DFT results

B2 nickel monoaluminide(110), 10.2 Å thin film by PBEsol => work function Φ 4.84 eV [experimental value: work function 4.8 eV (single crystal, (110) face)]